Computed values

PbSe in #225 (with the lattice vectors of PbS) was studied in LDA (VWN), where its computed energy gap equals 0.0 eV. In experiments on unstrained PbSe (Fm-3m), the band gap is 0.27 eV (powder, diffuse reflectance).